* V3GeN (Cmcm): PET-OMat-S (machine-learned potential) volume 12 Å3/atom
* EuAgSF (P4/nmm): GGA-PBEsol (remark: doubtful: the average over energy may be far from the value at the Fermi level itself, and can even change the other way) density of electronic states g(E) within roughly 0.2 eV on either side of the Fermi level 2.638 states/eV per atom
* Sr2PtCd3Ga4 (P-4m2): GGA-PBEsol (remark: without LO-TO splitting) maximum zone-center phonon frequency (no LO-TO splitting) 202 cm-1
* post-perovskite magnesium metasilicate, -3% biaxial strain parallel to (001): GGA-PBEsol volume 8 Å3/atom; vs experiment: unstrained MgSiO3 (Pbca): volume = 10.39 Å³/atom (diffraction)
* PdGe2 (Cmce): HSE calculated energy gap 0.0 eV
* Fe4Pt4Ni (I4/mmm): GGA-PBEsol total magnetic moment per atom 1.5 μB per atom
* LaFe2C2 (I4/mmm): HSE calculated energy gap 0.0 eV
* GePb2 (P-3m1): r²SCAN ΔE_f 0.2 eV atom⁻¹
* Sr2Cu2HgO2Se2 (I4/mmm): r²SCAN density of electronic states g(E) within roughly 0.2 eV on either side of the Fermi level 0.050 states/eV per atom
* Mo2RuCo (P4/mmm): r²SCAN density of electronic states g(E) within roughly 0.2 eV on either side of the Fermi level 0.825 states/eV per atom, average band velocity magnitude at E_F 5.277 10⁵ m/s, Hill-averaged shear modulus G_H 121.3 GPa, polycrystalline Young's modulus (Hill) 318.7 GPa, c11 368.3 GPa, c12 265.1 GPa
* Ag2Cd2InGa (Pm), +3.6% biaxial strain parallel to (001): GGA-PBEsol density of electronic states g(E) within roughly 0.2 eV on either side of the Fermi level 0.342 states/eV per atom, strain-induced change in total energy 13.39 meV/atom, mean in-plane normal stress in the tension-positive convention 2.818 GPa
* U2Co3Si (P63/mmc), +2.4% biaxial strain parallel to (0001): r²SCAN density of electronic states g(E) within roughly 0.4 eV on either side of the Fermi level 0.985 states/eV per atom, spin polarisation near the Fermi level 23.03 %, largest local magnetic moment (spin contribution) 1.103 μ_B